Calculated properties

hybrid DFT (HSE06) gives hexagonal RbScO$_{2}$ in P6$_{3}$/mmc, no. 194 (-1% strain applied along the [1$\bar{1}$00] axis) a lowest optical phonon at the zone centre (negative if imaginary) of 67.78 cm⁻¹.
hybrid DFT (HSE06) predicts that ReB2-type ruthenium diboride has a density of states within about 0.2 eV of the Fermi level of 0.227 states/eV per atom.
Experimentally, unstrained LiNbO3 (trigonal, R3c) has a band gap of 4.2 eV (single crystal). DFT (PBEsol) predicts that ilmenite-type LN in R$\bar{3}$, no. 148 (biaxial ε$_{∥}$ = +2%, (11$\bar{2}$0) plane) has a calculated band gap of 3.89 eV.
hybrid DFT (HSE06) gives rhombohedral HfSiCSn in R3m, no. 160 a density of states within about 0.2 eV of the Fermi level of 0.527 states/eV per atom and a mean Fermi velocity of 3.030 10⁵ m/s.
r²SCANh gives Ga3AlSb4 in P-43m (at 2 GPa) a calculated smallest direct gap of 1.301 eV.
HISS gives Nb2Ru in Fmmm a calculated band gap of 0.00 eV.
In the lab, NbCo2Al (Fm-3m) shows a = 5.94 Å. DFT (r2SCAN) predicts that Heusler NbCo2Al in Fm-3m has a lattice constant a of 5.935 Å, a density of 7.553 g/cm³, a mean distance to the nearest neighbour of 2.570 Å, a shortest distance from Nb to its first shell of neighbours of 2.570 Å and a longest distance from Nb to its first shell of neighbours of 2.570 Å.
MACE-MPA-0 (machine-learned potential) gives Ga2Te5 in I4/m (+2.25% uniaxial strain along [100]) a volume of 33.5 Å³ per atom.
DFT (PBEsol) gives SrGaN in P4/nmm (-2% uniaxial strain along [100]) a lowest optical phonon at the zone centre (negative if imaginary) of 65.46 cm⁻¹.
PBE0+SOC predicts that tetragonal Ag$_{4}$TiS$_{4}$ in I$\bar{4}$2m, no. 121 (same cell size and shape as Ag$_{4}$TiSe$_{4}$) has a calculated band gap of 2.84 eV.
In the lab, MgF2 (P42/mnm) shows a band gap of 12.0 eV. DFT (r2SCAN) gives pyrite-type magnesium difluoride a calculated band gap of 8.07 eV.
HISS gives monoclinic TiRu$_{2}$RhAl$_{2}$ in P2/m, no. 10 a volume of 13.4 Å³ per atom.
DFT (PBEsol) predicts that beta-magnesium silver antimonide (remark: without LO-TO splitting) has a highest zone-center phonon of 216 cm⁻¹.
PET-OMat-S+D3(BJ) (machine-learned potential) predicts that rhombohedral Ga$_{2}$TeS in R3m, no. 160 has a formation energy of -0.45 eV per atom.
optB88-vdW gives ZrTi3B2S2 in P3m1 a volume of 14.1 Å³ per atom.
PBEsol+D3(BJ) gives CsCaBr2Cl in Cmmm a volume of 31.5 Å³ per atom.
r²SCAN+SOC predicts that hexagonal SrZnSn in P6$_{3}$/mmc, no. 194 has a volume of 28.2 Å³ per atom.
PET-MAD-S 1.6 (machine-learned potential) gives tetragonal CuAuZnPbSe$_{4}$ in I$\bar{4}$, no. 82 a volume of 25.5 Å³ per atom.
In experiments on Cs2WBr6 (Fm-3m), a = 10.7 Å (cubic). DFT (r2SCAN) gives Cs2WBr6 in Fm-3m (remark: doubtful: a missing or small moment may come from starting with too little spin, or none) a density of 4.943 g/cm³, a mean distance to the nearest neighbour of 2.820 Å, a lattice constant a of 10.77 Å and a mean distance from the W site to its 6 nearest neighbours of 2.537 Å.
DFT (PBEsol) predicts that trigonal Pb$_{3}$Ge$_{2}$Si in P3m1, no. 156 has a volume of 31.0 Å³ per atom.
DFT (PBEsol) predicts that tetragonal HfTi$_{2}$Ga in P4/mmm, no. 123 (remark: without LO-TO splitting) has a highest zone-center phonon of 252 cm⁻¹.
LAK gives trigonal CaSr$_{5}$As$_{4}$ in P$\bar{3}$m1, no. 164 a calculated band gap of 1.28 eV.
DFT (r2SCAN) predicts that tetragonal LaSc$_{2}$Cu in P4mm, no. 99 (same cell size and shape as LaY$_{2}$Cu) has a lowest optical phonon at the zone centre (negative if imaginary) of 56.10 cm⁻¹.
rVV10 predicts that tetragonal SrTiPd$_{2}$Al in I$\bar{4}$m2, no. 119 has a density of states within about 0.2 eV of the Fermi level of 1.257 states/eV per atom.